WMoS4 [Cm], sheet, 2 monolayers by HSE06@PBE => calculated lowest direct band-gap energy E_dir 2.190 eV [expt.: bulk Mo0.5W0.5S2 (alloy, 2H, P63/mmc): smallest direct gap = 1.94 eV (80 K, reflectance spectroscopy)]
CuAl3 [R-3m], (010) surface, 8.4 Å film by r²SCAN (remark: doubtful) => DOS within ~0.2 eV of EF 0.335 states/eV per atom
Bi2Se3 [Pnma], (010)-oriented surface, 4.1-Å-thick slab by HSE06@PBE => calculated lowest direct band-gap energy E_dir 1.787 eV [expt.: bulk Bi2Se3 (tetradymite, R-3m): band gap = 0.27 eV (298 K)]
InSe [Pnnm] by LDA (remark: doubtful: it relaxed to a cell whose proportions differ from the given one's by over 8%) => formation energy -0.5 eV/atom [expt.: InSe (rhombohedral, R3m): formation enthalpy = -118 kJ/mol (298 K)]
Pd2SiGe [Pmc2_1] by PET-OMAD-S (machine-learned potential) => polycrystalline transverse sound velocity 2.471 km/s, Debye temperature ΘD from the average sound velocity 333.7 K
wolframite-type MnMoO4, (001)-oriented surface, 7.5-Å-thick slab by GGA-PBE (remark: not the ground state) => ionization energy 5.5 eV
FeCoB2 [Pmn2_1], (100)-oriented surface, 4.5-Å-thick slab by GGA-PBE => γ_surf 3.0 J/m^2
tetragonal WSi2 [I4/mmm], (100)-oriented surface, 6.5-Å-thick slab by GGA-PBE => DOS within ~0.2 eV of EF 0.708 states/eV per atom